We ran r2SCAN+rVV10 on GeBiSbTe4 in R3m and found that its computed electronic band gap is 0.43 eV. In experiments on GeBiSbTe4 (trigonal, R-3m), the band gap is 0.2 eV. We ran r²SCAN on Ni2AsBi in P-6m2 and found that its computed electronic band gap is 0.00 eV. When the (11-20) manganese monotelluride surface in P6_3/mmc (slab thickness = 6.2 Å) is calculated with GGA-PBEsol (remark: not the ground state), the computed electronic band gap is 0.00 eV. In experiments on MnTe (P63/mmc), the band gap is 1.3 eV (roughly, an indirect gap, at liquid-helium temperature, on a bulk sample). We ran GGA-PBEsol on the (110) surface plane of orthorhombic tridymite (silicon(IV) oxide) in C222_1 (slab thickness = 4.4 Å) and found that its computed electronic band gap is 5.43 eV. Experiment gives bulk SiO2 (phase not stated) a band gap of 9.0 eV (300 K). When geikielite (magnesium titanium trioxide) is calculated with HSE, the computed electronic band gap is 5.20 eV. Measurements on it find a band gap of 3.7 eV (298 K). We ran HSE on Zn4Hg4S4TeSe3 in P3m1 and found that its computed electronic band gap is 1.02 eV. When Al3As2Sb in Imm2 is calculated with SCAN, the computed electronic band gap is 1.35 eV. We ran GGA-PBE on the (10-10) CoZn surface in P6/mmm (slab thickness = 15.5 Å) and found that its computed electronic band gap is 0.00 eV.